Computed values

Cu2O [Pn-3m] by HSE => computed band gap 1.78 eV [experimental value: band gap = 2.02 eV]
hexagonal FeGe by GGA-PBE => electronic DOS in a window of about ±0.2 eV centered on the Fermi energy 0.789 states/eV per atom, spin polarisation in the vicinity of the Fermi level -49.34 %, maximum site-projected spin moment 1.406 Bohr magnetons [experimental value: ordered moment = 1.5 μB (B35-type hexagonal kagome (CoSn type), single crystal, for Fe, neutron scattering)]
Zn4S3Te [Cm] by PET-MAD-S 1.6 (machine-learned potential) => mean atomic volume 21.7 Å³/atom
LiAu3MnBe3 [R3] by GGA-PBEsol => total magnetic moment per atom 0.00 Bohr magnetons per atom
PbSi [P63mc] by RPBE (remark: doubtful: it includes the strain energy of another functional's geometry) => structural energy difference relative to the I-4m2 form -165.9 meV/atom
SnCe2SiO8 [I-4m2], -1% biaxial strain in the (110) plane by SevenNet-0 (machine-learned potential) (remark: without LO-TO splitting) => maximum zone-center phonon frequency (no LO-TO splitting) 831 cm⁻¹
WZrSe3Te [P3m1] by PBE+D3(BJ) => bulk elastic modulus 43 GPa
NiPtCu6 [Fm-3m] by r²SCAN => mean atomic volume 11.9 Å³/atom
TiN, +2% uniaxial strain along [001] by GFN1-xTB (tight binding) => min. optical phonon freq. at Γ (imag. as negative) 234.9 cm⁻¹
TiHfSr2O6 [Amm2], +1.5% shear strain between [001] and [100] by MACE-MPA-0 (machine-learned potential) => total energy per atom referenced to zero strain 0.732 meV/atom, τ_shear 1.167 GPa
Hg3STe2 [I-4m2] by GGA-PBE (remark: doubtful) => G_H 12.04 GPa, Young's modulus (Voigt–Reuss–Hill average) 32.70 GPa, elastic tensor component C11 59.87 GPa, elastic tensor component C12 23.13 GPa, elastic tensor component C13 32.70 GPa, elastic tensor component C33 47.01 GPa
ε-InSe [P-6m2], +1% biaxial strain in the (0001) plane by PBE+D3(BJ) => a-axis lattice constant 4.064 Å, unit cell dimension c 16.43 Å, density 5.476 g/cm^3, average distance from each atom to its closest neighbor 2.665 Å, min. In–1NN distance 2.664 Å, first-shell In bond distance (max.) 2.785 Å [experimental value: unstrained InSe (P-6m2): a = 4.005, c = 16.64 Å (X-ray diffraction); unstrained InSe (phase not stated): density = 5.55 g/cm³]
InLiAsCl [P-6m2] by GGA-PBE => E_f -0.40 eV/atom
W2Mo [I4/mmm] by GGA-PBE => electronic DOS in a window of about ±0.2 eV centered on the Fermi energy 0.516 states/eV per atom, Fermi velocity averaged over the Fermi surface 7.298 10⁵ m/s
HfZrO4 [P-4m2], +1.6% biaxial strain in the (001) plane by GGA-PBE (remark: doubtful) => hole conductivity effective mass (directional harmonic mean) 1.436 m_0
MgSrS2 [R-3m] by GGA-PBE => computed band gap 2.67 eV
Sc2MnS4 [Fd-3m], +1.6% uniaxial strain along [001] by HSE => maximum site-projected spin moment 4.464 Bohr magnetons [experimental value: unstrained Sc2MnS4 (cubic spinel, Fd-3m): ordered moment = 5.27 μB (single crystal, for Mn, 1.38 K, single-crystal neutron diffraction refinement)]
NiPtS2 [Pmmm], +3% biaxial strain in the (001) plane by SCAN (remark: doubtful) => electronic DOS in a window of about ±0.2 eV centered on the Fermi energy 0.075 states/eV per atom
AlInP2 [P-4m2], +1.6% biaxial strain in the (001) plane by GGA-PBE => total energy per atom referenced to zero strain 3.621 meV/atom, ⟨σ_∥⟩ (tension positive) 1.605 GPa
Y2AlN3 [I4/mmm] by GGA-PBE => mean atomic volume 13.1 Å³/atom
Ti4MoN5 [C2/m], -2% biaxial strain in the (001) plane by GGA-PBE => electronic DOS in a window of about ±0.2 eV centered on the Fermi energy 0.366 states/eV per atom
GaBiO3 [R3c], -1.5% biaxial strain in the (0001) plane by GGA-PBEsol => electron effective mass m* 0.58 m_0
AlInN2 [P-4m2] by GGA-PBEsol => computed band gap 1.11 eV [experimental value: Al0.5In0.5N (alloy, wurtzite, P63mc): optical gap = 2.56 eV (film, sputtered on sapphire, degenerate n-type 10^20-10^21 cm-3, Burstein-Moss shifted)]
Mg2HfGeO6 [R3] by SevenNet-0 (machine-learned potential) => mean atomic volume 10.9 Å³/atom